Task: estimate the PET-OMat-S (machine-learned potential) result for a neutral Ga antisite on the Al site (Ga_Al) (next to 2 As and 2 P) in Al3As2GaPSb in Amm2, no. 38 (32-atom cell, chemical potentials of the pure elements).
Answer: defect formation enthalpy ΔHf 0.36 eV

Q: What does PBE0@PBE give for the (001) surface of YNbO4 in P2/c (5.3 Å film)?
A: The electron affinity (EA) is 2.03 eV.

Q: What does PBEsol give for a neutral vacancy on the Ti sublattice (V_Ti) (site 1 of 3) in Ba2SrTi3O9 (barium strontium titanium oxide) in P4mm, no. 99 (30-atom supercell) (remark: doubtful)?
A: The calculated largest energy gap near the Fermi level is 1.920 eV.

Q: What does PBEsol give for the (100) facet of GeSi3 in Fmm2, no. 42 (slab thickness 11.7 Å, H-passivated)?
A: The z_max − z_min of the non-H nuclei in the slab is 9.724 angstrom and the minimum pair distance r_min (H atoms omitted) is 2.337 angstrom.

Experiment gives CaSi (Cmcm) a volume of 24.22 Å³/atom (diffraction).
Q: What does PBE give for CrB-type CaSi?
A: The volume per atom is 23.8 A^3/atom.

Task: estimate the PBE+D3(BJ) result for Mo3Se3Te5Zr in Pm, no. 6.
Answer: D(E) averaged from about 0.4 eV below to about 0.4 eV above EF 0.466 states/eV per atom

Q: What does HSE06@PBE give for the (11-20) surface of GaAlP2 in P3m1 (3.9 Å film)?
A: The IP is 6.37 eV.

Task: estimate the PBE result for C substituting for N (C_N) (site 1 of 3) in GaAl5N6 (gallium aluminum nitride) in P31m, no. 157 (on 1 of 18 sublattice sites).
Answer: calculated largest energy gap near the Fermi level 2.873 eV and calculated occupied-unoccupied gap 0.049 eV

Q: What does r²SCAN give for Co substituting for Fe in rhombohedral BiFeO3 in R3c (1 in 6)?
A: The calculated largest energy gap near the Fermi level is 0.606 eV and the calculated occupied-unoccupied gap is 0.000 eV.

Task: estimate the rVV10 result for the (10-10) facet of MoC (molybdenum carbide) in P63/mmc, no. 194 (slab thickness = 5.0 Å).
Answer: D(E) averaged from about 0.2 eV below to about 0.2 eV above EF 0.771 states/eV per atom

Q: What does PBEsol give for the (100) facet of Bi2O2Se in I4/mmm, no. 139 (slab thickness = 5.8 Å)?
A: The average nearest-neighbour interatomic distance is 2.387 angstrom, the distance between the top and bottom atomic planes of the slab is 4.130 angstrom and the smallest interatomic separation is 2.113 angstrom.

Q: What does rSCAN give for Mg3As2 in Pn-3m?
A: The average electron effective mass is 0.12 m0.

Task: estimate the r²SCAN result for ScAlIn2O6 (scandium aluminum indium oxide) in Cm, no. 8.
Answer: volume per atom 11.9 A^3/atom

When Si (Fd-3m) is measured, the density is 2.34 g/cm³ (approximate).
Task: estimate the r²SCAN result for Si in C2/m, no. 12.
Answer: unit-cell parameter a 13.83 angstrom, b-axis lattice constant 3.844 angstrom, c lattice constant 6.334 angstrom, calculated density 2.231 g/cm³, average nearest-neighbour interatomic distance 2.338 angstrom and angle β between the conventional lattice vectors a and c 96.80 degrees

Q: What does PBEsol give for the (001) facet of PtPdTe4 (platinum palladium telluride) in P21/c, no. 14 (slab thickness = 6.6 Å)?
A: The average nearest-neighbour interatomic distance is 2.674 angstrom, the distance between the top and bottom atomic planes of the slab is 5.079 angstrom and the smallest interatomic separation is 2.663 angstrom.

Task: estimate the r2SCAN+D3(BJ) result for I at a substitutional site (I_Se) in trigonal Se in P3221, no. 154 (on 1 of 27 sublattice sites).
Answer: unit-cell parameter a 4.284 angstrom, c lattice constant 5.138 angstrom, mean dopant–neighbour distance over the 2 closest atoms 2.987 angstrom and ΔV_atom/V_atom 0.997 %

Q: What does PBE give for a (10-10)-cut slab of MnNbAs2 (manganese niobium arsenide) (~9 Å thick, outermost As replaced by Bi)?
A: The work function φ is 4.39 eV.

Task: estimate the LDA result for Mg2TiSnO6 (magnesium titanium tin oxide) in R3, no. 146.
Answer: mh* (harmonic average over directions) 1.567 m0, highest phonon frequency at q = 0 for the cell used in the calculation 693.2 1/cm and mixing energy relative to MgSnO3 and MgTiO3 in the R-3 structure 29.19 meV atom⁻¹

Q: What does PBE give for neutral interstitial F (F_i) in cubic F6ZnZr (32-atom supercell)?
A: The maximum host-atom displacement is 1.532 angstrom.

Q: What does PBE give for a neutral Si-on-Ge antisite in Si4GeC3 in Cm (32-atom cell, from the pure elements) (remark: doubtful)?
A: The defect formation enthalpy ΔHf is -0.39 eV.

Task: estimate the MS2 result for Pd substituting for In (Pd_In) (next to 1 Ga and 3 Se) in Ga2In2SSe3 in P3m1, no. 156 (on 1 of 8 sublattice sites) (remark: doubtful: it includes the strain energy of another functional's geometry).
Answer: ΔE_sub 1.87 eV

Task: estimate the optB88-vdW result for the neutral Li interstitial (Li_i) in Ge3Sn in P-4m2, no. 115 (32-atom supercell).
Answer: D(E) averaged from about 0.4 eV below to about 0.4 eV above EF 0.161 states/eV per atom

Q: What does PBE give for the (11-20) facet of NaBiF4 (sodium bismuth fluoride) in R-3m, no. 166 (slab thickness = 6.0 Å)?
A: The electron affinity (EA) is 2.45 eV.

Task: estimate the PBE result for the (001) facet of orthorhombic MnP in Pnma, no. 62 (slab thickness = 5.9 Å).
Answer: magnetic moment per atom 1.06 Bohr magnetons per atom